DFT results

Crystal  Symmetry  System  measured  Method  Remark  Volume per atom [A^3/atom]
ordered Mg0.75Hg0.25O  Imm2  -  -  PET-MAD-S 1.6+D3(BJ) (machine-learned potential)  -  12.4
BeAg2TiSe4 (beryllium silver titanium selenide)  I-4  -  -  GGA-PBEsol  -  22.5
ordered Ga0.5Al0.5N  P4/mmm  +3% [100] uniaxial strain  -  N12  -  8.8
InGa2AlAs4  P3m1  -  -  r2SCAN+D3(BJ)  -  23.8
HfTaW2Si2  Fmm2  -  -  MS-B86bl  -  15.6
ordered In0.6Al0.4As0.8Sb0.2  Imm2  -  -  r2SCAN+D3(BJ)  -  27.0
intermetallic V4Rh4ZnIn3  I4mm  -  -  PET-MAD-S 1.6 (machine-learned potential)  -  15.8
MgY2SiO6  R-3  -  -  PET-OMat-S (machine-learned potential)  -  10.6
BaCaNb2B8  Immm  -  -  r²SCAN  -  11.3
Fr6H2BrCl3  Cm  -  -  r2SCAN+SOC  -  43.0
Pb6SiO8  F-43m  -  -  GGA-PBEsol  -  19.7
rock-salt MgSe  Fm-3m  -  -  rVV10  -  21.2
intermetallic ScZr2Mg  I-4m2  -  -  DFT-LDA  -  21.0
ordered Rb0.5Li0.5O3  C2/m  -  -  HSE  -  14.7
MgCd2Zn3Te6 (magnesium cadmium zinc telluride)  P3m1  -  -  HISS+SOC  -  31.4
vanadium pentafluoride  Cc  at 1 GPa  VF5 (Pnma) at ambient pressure: volume 14.16 Å³/atom (diffraction)  MACE-MPA-0+D3(BJ) (machine-learned potential)  doubtful: it relaxed to a cell whose proportions differ from the given one's by over 8%  16.5
ZnHfO3 (zinc hafnium oxide)  R3c  -  -  vdW-DF2  -  12.5
Tl2SiCl6  Fm-3m  -  -  PET-OMat-S (machine-learned potential)  -  27.4
ordered BaCa2PSb0.5As0.5  I4mm  -  -  r²SCAN  -  37.5
HfNbMo2C4 (hafnium niobium molybdenum carbide)  Cmmm  -  -  PET-MAD-S 1.6 (machine-learned potential)  -  11.0
Sr2TeBrCl  P3m1  -  -  HSE06+D3(BJ)  -  32.3
Y2AgSn  Amm2  -  -  MACE-MPA-0 (machine-learned potential)  -  26.9
Ti2Pd2GeSi  R3m  +2.4% biaxial strain in the (0001) plane  -  GGA-PBEsol  -  17.2
SrMg2Zn2  C2/m  -  -  WC  -  23.9